## lead-tin yellow type I (Pb2SnO4) (space group P42/mbc, #135), at 2 GPa
HSE06@PBE results
calculated band gap: 3.14 eV

## tetragonal ordered Sn0.75Si0.25 (space group P-4m2, #115)
GFN1-xTB (tight binding) results
volume: 30.6 Å³/atom

## monoclinic InGa2AlO6 (space group Cm, #8), +2% uniaxial strain along [010]
DFT-PBEsol results
volume: 11.2 Å³/atom

## InTe, freestanding sheet
DFT (LDA) results
lowest optical phonon at the zone centre (negative if imaginary): 32.19 cm⁻¹

## GeSiC2 (space group R3m)
PBE+D3(BJ) results
volume: 15.2 Å³/atom

## rhombohedral MgGeSSe (space group R3m, #160)
HSE06@PBE results
calculated band gap: 1.49 eV

## orthorhombic Y2Re4SiGeC2 (space group Amm2, #38), -3.6% biaxial strain in the (001) plane, other dimensions held
DFT-r2SCAN results
remark: doubtful: the average over energy may be far from the value at the Fermi level itself, and can even change the other way
density of states within about 0.2 eV of the Fermi level: 0.445 states/eV per atom

## tetragonal LiMnVF6 (space group P42nm, #102), -1.5% biaxial strain in the (110) plane
DFT-PBEsol results
density of states within about 0.4 eV of the Fermi level: 0.448 states/eV per atom
spin polarisation near the Fermi level: 100 %
largest spin moment on one atom: 4.018 μB
energy relative to the unstrained cell: 2.793 meV/atom
mean in-plane stress, positive in tension: -2.676 GPa

## cubic LaAlO3 (space group Pm-3m), at 9 GPa
SevenNet-l3i5 (machine-learned potential) results
volume: 10.6 Å³/atom
experiment: LaAlO3 (Pm-3m) at ambient pressure: volume 11.11 Å³/atom (diffraction)

## monoclinic Pt2Ni2GeSi3 (space group Pm, #6), +1.6% biaxial strain in the (001) plane, other dimensions held
DFT-PBEsol results
density of states within about 0.2 eV of the Fermi level: 0.338 states/eV per atom
energy relative to the unstrained cell: 8.756 meV/atom
mean in-plane stress, positive in tension: 6.238 GPa

## B2 AlIr, on the lattice of AlCu
SevenNet-l3i5 (machine-learned potential) results
remark: without LO-TO splitting
highest zone-center phonon frequency: 289 cm-1

## rhombohedral Ni4PbO8 (space group R-3m, #166)
DFT-r2SCAN results
net magnetic moment: 0.15 μB/atom